First-principles data

At the PET-MAD-S 1.6 (machine-learned potential) level, Ga4Al3Zn [Cm] shows a volume of 18.9 Å³ per atom.
At the PBE+D3(BJ) level, 1T-HfS2 [#164] shows a volume of 21.6 Å³ per atom.
At the DFT (PBEsol) level, GaInN2 [P3m1] shows a volume of 13.4 Å³ per atom.
At the DFT (LDA) level, ZrCl4 [#13] shows a volume of 24.6 Å³ per atom. In the lab, it shows a volume of 27.82 Å³/atom (diffraction).
At the DFT (PBEsol) level, Ca6SiGeO2 [#44] shows a volume of 20.3 Å³ per atom.
According to PET-MAD-S 1.6 (machine-learned potential), cubic ZnTe has a volume of 28.5 Å³ per atom. In the lab, it shows a volume of 28.22 Å³/atom (diffraction).
According to PET-OMat-S (machine-learned potential), Rh [#63] has a volume of 14.1 Å³ per atom. When Rh (Fm-3m) is measured, the volume is 13.75 Å³/atom (diffraction).
According to SevenNet-l3i5 (machine-learned potential), Na4SiGeS6 [#8] has a volume of 25.2 Å³ per atom.
According to DFT (PBE), ordered AlSb0.25As0.75 [#215] has a volume of 25.1 Å³ per atom.
At the EAM (force field) level, Fe2CoNi [#47] shows a volume of 11.4 Å³ per atom.
According to DFT (LDA), YTh3N4 [Pm-3m] has a volume of 16.1 Å³ per atom.
According to PET-MAD-S 1.6 (machine-learned potential), In2Al2Ga4As5N3 [#6] has a volume of 18.8 Å³ per atom.
At the MACE-MPA-0 (machine-learned potential) level, Mg2Zn2Te3Se [#160] shows a volume of 30.6 Å³ per atom.
According to rev-vdW-DF2, α-GeSe [Pnma] has a volume of 23.4 Å³ per atom. Experiment gives it a volume of 22.91 Å³/atom (diffraction).
At the DFT (PBE) level, Cd3Mg4ZnS5Se3 [#8] shows a volume of 25.1 Å³ per atom.
According to MACE-MPA-0 (machine-learned potential), Mg2GeSiN4 [#7] has a volume of 11.5 Å³ per atom.
At the GFN1-xTB (tight binding) level, ordered In0.75Al0.25N [#6] shows a volume of 16.0 Å³ per atom.
At the PET-MAD-S 1.6 (machine-learned potential) level, Zr2NbSiN2 [#8] shows a volume of 15.4 Å³ per atom.
At the SevenNet-0 (machine-learned potential) level, orthorhombic MnP [#62] shows a volume of 11.8 Å³ per atom. Experimentally, MnP (Pnma) has a volume of 12.34 Å³/atom (diffraction).
According to DFT (r2SCAN), ordered Ga0.5Al0.5P [#26] has a volume of 20.4 Å³ per atom.
According to PBE+D3(BJ), HfTiSSe3 [#6] has a volume of 21.8 Å³ per atom.
According to SevenNet-l3i5 (machine-learned potential), AlSb [#119] has a volume of 23.6 Å³ per atom. Experiment gives AlSb (F-43m) a volume of 28.86 Å³/atom (diffraction).
At the PET-OMat-S+D3(BJ) (machine-learned potential) level, ordered In0.5Ga0.5Se [#6] shows a volume of 27.0 Å³ per atom.
At the PBEsol+D3 level, ordered BaSe0.5S0.5 [#123] shows a volume of 33.1 Å³ per atom.